{"compound": "KCoSe₂", "space_group": "C2/c", "method": "r2SCAN+rVV10", "volume per atom [Å3/atom]": 26.6}
{"compound": "BaVO(H₂PO₄)(PO₄)·H₂O", "space_group": "P2₁/c", "method": "r2SCAN+U", "volume per atom [Å3/atom]": 10.8}
{"compound": "Fe₉Si", "space_group": "P6₃/mmc", "method": "DFT-r2SCAN", "volume per atom [Å3/atom]": 11.8}
{"compound": "Ti₇Ru₆Os₃Sb₄", "space_group": "R3m", "method": "DFT-r2SCAN", "volume per atom [Å3/atom]": 16.2}
{"compound": "Hf₂TiN₄", "space_group": "C2/m", "method": "DFT-r2SCAN", "volume per atom [Å3/atom]": 13.0}
{"compound": "CaV₅O₇", "space_group": "P2₁", "method": "r2SCAN+U", "volume per atom [Å3/atom]": 10.4}
{"compound": "Cr2Sn2S5", "space_group": "P-1", "method": "r2SCAN+rVV10", "volume per atom [Å3/atom]": 21.3}
{"compound": "FeS", "space_group": "P2/c", "method": "DFT-r2SCAN", "volume per atom [Å3/atom]": 19.7, "experimental value": "FeS (P-62c): volume = 15.10 Å³/atom (diffraction)"}
{"compound": "TiGa3Si2", "space_group": "Cmc21", "method": "DFT-r2SCAN", "volume per atom [Å3/atom]": 16.4}
{"compound": "BiTiO3", "space_group": "P-1", "method": "r2SCAN+U+rVV10", "volume per atom [Å3/atom]": 14.6}
{"compound": "W₂CuSn", "space_group": "Pm", "method": "DFT-r2SCAN", "volume per atom [Å3/atom]": 18.4}
{"compound": "TiIrAs", "space_group": "Pnma", "method": "r2SCAN+rVV10", "volume per atom [Å3/atom]": 15.0}